{"formula": "Ga2Al2BP5", "sg": "R3m", "case": "biaxial ε∥ = +1%, (10-10) plane", "xc": "DFT-PBEsol", "volume [Å³ per atom]": 18.8}
{"formula": "CsCl-type NiMn", "xc": "AM05", "volume [Å³ per atom]": 11.8, "lab value": "volume 13.23 Å³/atom (diffraction)"}